formula & symmetry & system & functional & remark & result & expt. \\
\hline
thortveitite-type magnesium pyroarsenate & - & [100] axis strained uniaxially by -2% & PBE & - & mean atomic volume 12 Å³ per atom & unstrained Mg2As2O7 (C2/m): volume = 11.77 Å³/atom (diffraction) \\
trigonal W2SeTe3 & P3m1 & - & rVV10 & - & mean atomic volume 25 Å³ per atom & - \\
Zr2PbSiO8 & I-4m2 & - & revPBE & - & theoretical smallest valence-to-conduction band gap at the same k-point 1.651 eV & - \\
GeSi3 & P2/m & +1% uniaxial strain along [100] & GFN1-xTB (tight binding) & - & strain energy 1.006 meV/atom; uniaxial stress σ (positive in tension) 1.423 GPa & - \\
trigonal Ga8Se5S3 & P3m1 & -4.5% (0001) biaxial strain, out-of-plane dimension fixed & HSE06@PBE & - & theoretical band gap 2.0 eV & - \\
trigonal hafnium zirconium molybdenum nitride (HfZrMo4N6) & P312 & -0.5% isotropic strain within the (0001) plane & r2SCAN & - & strain along the (0001) plane normal 0.248 % & - \\
monoclinic Mg2GeO2S2 & Cm & +1.2% isotropic strain within the (001) plane & PBEsol & - & orientationally averaged effective hole mass (harmonic average) 0.634 m0; strain energy 1.762 meV/atom; mean in-plane normal stress in the tension-positive convention 1.686 GPa & - \\
RhCo & R-3m & +1.6% uniaxial strain along [0001] & PBEsol & - & net magnetization 1.1 μB/atom & - \\
Mo2Nb2S5Se3 & - & 2D form & r2SCAN+rVV10 & - & theoretical band gap 0.0 eV & - \\
monoclinic calcium metavanadate & C2/m & - & PBE & - & softest optical mode frequency at q = 0 (negative if unstable) 76.39 cm-1; average ε∞ 3.772; polarization-averaged long-wavelength refractive index 1.942 & - \\
monoclinic palladium nickel silicide (PdNiSi2) & P2_1/m & - & LDA & doubtful: it includes the strain energy of another functional's geometry & enthalpy of formation -0.6 eV/atom & - \\
monoclinic cadmium aluminum oxide (CdAl4O7) & C2/c & [100] axis strained uniaxially by -1.2% & WC & doubtful & orientationally averaged effective hole mass (harmonic average) 1.592 m0 & - \\